DFT (PBEsol) predicts that Au₂AgPd₇Sn₂ [#8] has a V/N of 16.0 Å3/atom.

DFT (PBEsol) gives the (110) surface plane of RuCuAl₃ [#107] (slab thickness = 6.6 Å) a theoretical bandgap of 0.00 eV.

rMS-RPBEl gives the (11-20) surface plane of V₄C₂PS [#187] (slab thickness = 7.6 Å) a work function φ of 4.85 eV.

DFT (PBEsol) predicts that a neutral Ti vacancy (15-fold site) in Ti₃SnN [#63] (30-atom cell, chemical potentials of the pure elements) has an E_form of 2.77 eV.

DFT (PBEsol) gives a neutral Nb antisite on the Ti site in TiTa₂Nb₅ [#139] (cell size N_atoms = 32) a density of states within about 0.4 eV of the Fermi energy of 1.453 states/eV per atom.

DFT (r2SCAN) gives a (10-10) film of Y3CuAl5 (about 12 Å thick (on the ordered crystal's own axes), with Lu for the outermost Y) a theoretical bandgap of 0.00 eV.

DFT (r2SCAN) gives substitutional Ta on the Ru site in B2 ruthenium monoaluminide (substituted fraction x = 1/16) a density of states within about 0.4 eV of the Fermi energy of 0.569 states/eV per atom.

r2SCAN+D3(BJ)-ATM predicts that the (11-20) surface plane of SrMg₅P₄ [#164] (slab thickness = 8.4 Å) has a valence band maximum below the vacuum level of 4.47 eV.

DFT (r2SCAN) predicts that the (010) surface plane of Cu₂CdIn₂Se₅ [#8] (slab thickness = 6.2 Å) has a surface formation energy of 0.49 J m-2.

HSEsol predicts that Eu₂Ti₂O₅ [#123] has a theoretical bandgap of 0.00 eV.

r2SCAN+rVV10 gives Sc substituting for Sn in ilmenite-type ZnSnO3 [R-3] (12.5% Sc) a total spin moment per cell of 1 Bohr magnetons and a maximum atom-resolved spin moment of 0.105 Bohr magnetons.

SevenNet-l3i5 (machine-learned potential) predicts that K₂Ba₂Hg₂BiSb [#115] has an E_mix (ref. KBaHgBi and KBaHgSb, both F-43m) of -0.817 meV per atom.

DFT (r2SCAN) predicts that neutral Cu in an interstitial position in SrAs₂S₄ [#1] (cell size N_atoms = 35) has a largest host-atom relaxation distance of 0.520 Å.

DFT (PBEsol) gives a neutral Al vacancy in Y₃Au₂Al [#123] (cell size N_atoms = 24) a density of states within about 0.4 eV of the Fermi energy of 0.740 states/eV per atom.

hybrid DFT (HSE06) gives a neutral Mg vacancy in RbNaMg₂Bi₂ [#99] (cell size N_atoms = 24) a theoretical widest band gap in the vicinity of the Fermi level of 0.382 eV and a theoretical E_LUMO − E_HOMO of 0.000 eV.

optPBE-vdW predicts that Ni substituting for V (site 2 of 2) in V4AuC2S [P-6m2] (1 in 16) (remark: doubtful: it includes the strain energy of another functional's geometry) has a substitution energy E_sub of 1.61 eV.

DFT (r2SCAN) predicts that LiPdH [#123] has a cell length a of 2.777 Å, a c-axis lattice parameter of 3.924 Å, a mass density of 6.275 g/cc, an average nearest-neighbor distance ⟨dNN⟩ of 1.963 Å and a separation of the closest pair of atoms of 1.962 Å.

MS-B86bl predicts that an atomically thin sheet of ZrSnTeS₃ (remark: doubtful: it includes the strain energy of another functional's geometry) has a ΔE_mix vs. isostructural 2D ZrSnTe₄ and 2D ZrSnS₄ of 8.439 meV per atom.

DFT (r2SCAN) gives substitutional Zn on the In site (site 2 of 5) in In₅Al₂P₇ [#1] (substituted fraction x = 1/10) a substitution energy E_sub of 0.85 eV.

HSEsol gives substitutional P on the Sn site in distrontium stannate [#138] (substituted fraction x = 1/4) a theoretical widest band gap in the vicinity of the Fermi level of 2.875 eV and a theoretical E_LUMO − E_HOMO of 0.000 eV. Experiment gives undoped Sr2SnO4 (Cmce) an optical gap of 4.6 eV (roughly, at an unstated temperature, by optical absorption).

hybrid DFT (HSE06) predicts that a (110)-oriented film of ordered SrMg₀.₅Zn₀.₅ (about 14 Å thick, orientation given in the ordered crystal's axes, with cadmium in place of the outermost zinc) has a density of states within about 0.2 eV of the Fermi energy of 0.726 states/eV per atom.

DFT (r2SCAN) predicts that Hf₆RuAl₂ [#189] has a cell length a of 7.937 Å and a c-axis lattice parameter of 3.277 Å.

DFT (LDA) predicts that substitutional S on the P site (next to 4 In) in ordered In₀.₄Al₀.₆P [#119] (substituted fraction x = 1/25) (remark: doubtful: it includes the strain energy of another functional's geometry) has a substitution energy E_sub of 0.04 eV.

DFT (LDA) gives Ag₂CuSn [#123] a density of states within about 0.4 eV of the Fermi energy of 0.302 states/eV per atom.